Simulation summary

Task: estimate the PBE0 result for Ta2CaO6 (space group P-31m, No. 162).
Answer: volume 13.4 Å³ per atom
As measured, Ta2CaO6 (Pnma) has a volume of 12.41 Å³/atom (diffraction).

Q: What does r2SCAN+rVV10 give for ScOI (space group Pmmn)?
A: The volume is 22.9 Å³ per atom.

Q: What does r2SCAN+rVV10 give for Zn3Te4 (space group C2, No. 5)?
A: The volume is 29.3 Å³ per atom.

Task: estimate the GGA-PBEsol result for CaAlSiH (space group P4/nmm).
Answer: volume 16.1 Å³ per atom

Task: estimate the r²SCAN result for antiperovskite Ni3MgC.
Answer: volume 10.8 Å³ per atom

Q: What does r²SCAN give for KP3S2 (space group P21/m)?
A: The volume is 25.8 Å³ per atom.

Q: What does r²SCAN give for skutterudite IrAs3?
A: The volume is 19.3 Å³ per atom.
When it is measured, the volume is 18.97 Å³/atom (diffraction).

Q: What does r2SCAN+rVV10 give for InLiGeS4 (space group Pc, No. 7)?
A: The volume is 23.1 Å³ per atom.